Simulation summary

compound & symmetry & case & theory & remark & result & expt. \\
\hline
ScZr₄In & Cmmm & - & DFT-PBEsol & - & theoretical energy gap 0.00 eV & - \\
Cu₅S₄Te & R3m & - & DFT-r2SCAN & - & cell volume per atom 18.6 Å³ per atom & - \\
Li2GeSiS4 & Fmm2 & - & SOGGA & - & hole effective mass (harmonic mean over directions) 0.370 mₑ & - \\
Sr₆SnGeO₂ & Fm-3m & - & DFT-r2SCAN & - & density 4.696 g/cm3; ⟨dNN⟩ 2.760 Å; unit cell dimension a 10.19 Å; mean nearest-neighbour (NN) distance of tin for a coordination number of 12 3.604 Å; mean nearest-neighbour (NN) distance of germanium for a coordination number of 12 3.604 Å & - \\
Sn₆STe₅ & P-3m1 & biaxial ε∥ = -1.5%, (10-10) plane & PET-OMat-S (machine-learned potential) & without LO-TO splitting & highest optical phonon frequency at Γ 182 cm^-1 & - \\
rock-salt GaN & Fm-3m & +2% uniaxial strain along [001] & DFT-PBEsol & - & cell volume per atom 9.5 Å³ per atom & unstrained GaN (P63mc): volume = 11.52 Å³/atom (diffraction) \\
LuRhAu₂ & P4/mmm & at the lattice parameters of ScRhAu₂ & DFT-r2SCAN & - & ⟨dNN⟩ 2.798 Å; mean bond length between the Lu site and its 12 nearest neighbours 2.862 Å & - \\
Co₃Al₂Si & P4/mmm & - & DFT-PBEsol & - & cell volume per atom 11.0 Å³ per atom & - \\
MgCuAl₄ & C2/m & - & MACE-MPA-0 (machine-learned potential) & - & G_VRH 19.74 GPa; E_Hill 54.57 GPa; VRH Poisson's ratio 0.382; longitudinal sound speed in the polycrystalline material 5.592 km/s; transverse wave speed cT in a polycrystalline solid 2.442 km/s; Debye temperature (elastic) 323.4 K & - \\
TaWTi2C4 & R3m & - & DFT-HSE06 & - & formation energy per atom -0.68 eV/atom & - \\
Ti₃Pt₄ & I4/mmm & uniaxial [100] strain of +0.8% & HSEsol & - & theoretical energy gap 0.00 eV & - \\
LuCu₄Au & F-43m & - & DFT-HSE06 & - & theoretical energy gap 0.00 eV & - \\
Ti3Nb2AlRu6 & C2/m & - & PET-OMat-S (machine-learned potential) & - & G_VRH 98.48 GPa; E_Hill 255.8 GPa; largest normal-mode wavenumber at the simulation cell's Brillouin-zone center 310.4 cm^-1; enthalpy of mixing ΔH_mix from the P4/mmm end members TiNbRu₂ and TiAlRu₂ -56.23 meV per atom; VRH Poisson's ratio 0.298; longitudinal sound speed in the polycrystalline material 6.212 km/s & - \\
V₅Ge & Cmmm & - & PET-OMat-S (machine-learned potential) & - & G_VRH 56.83 GPa; E_Hill 154.0 GPa; VRH Poisson's ratio 0.355; longitudinal sound speed in the polycrystalline material 6.143 km/s; transverse wave speed cT in a polycrystalline solid 2.915 km/s; Debye temperature (elastic) 409.6 K & - \\
HgBiP & R3m & - & DFT-PBEsol & - & density 9.315 g/cm3; ⟨dNN⟩ 2.818 Å; unit cell dimension a 3.916 Å; c 17.74 Å; mean bond length between the Bi site and its 3 nearest neighbours 2.731 Å & - \\
Al₄Se₃SH₄ & P1 & - & rVV10 & - & formation energy per atom -0.52 eV/atom & - \\
Hg₂Zn₂Se₃Te & R3m & - & PET-OMAD-S (machine-learned potential) & - & cell volume per atom 27.0 Å³ per atom & - \\
LiNaGeF6 & P312 & - & DFT-PBEsol & without LO-TO splitting & highest optical phonon frequency at Γ 588 cm^-1 & - \\
Ti₃S₂Se₃Te & P3m1 & - & r²SCAN+rVV10 & - & C33 41.26 GPa; C44 13.05 GPa; VRH Poisson's ratio 0.225 & - \\
Fr₃At₂IBr₃Cl₃ & Cm & - & DFT-r2SCAN & doubtful & hole effective mass (harmonic mean over directions) 1.485 mₑ & - \\
Sc₂O₂Te & P-3m1 & - & DFT-r2SCAN & - & formation energy per atom -2.96 eV/atom & - \\
NbMo₂Si₆ & C222 & biaxial ε∥ = -1%, (001) plane & SevenNet-0 (machine-learned potential) & without LO-TO splitting & highest optical phonon frequency at Γ 366 cm^-1 & - \\
Ga₂AlBP₄ & Amm2 & uniaxial ε_[010] = -4.5%, ε⊥ = 0 & DFT-PBEsol & - & E_strained − E_unstrained 24.09 meV per atom; uniaxial stress σ (positive in tension) -9.892 GPa & - \\
Sc₂TiB₆ & P6/mmm & - & DFT-r2SCAN & - & cell volume per atom 9.5 Å³ per atom & - \\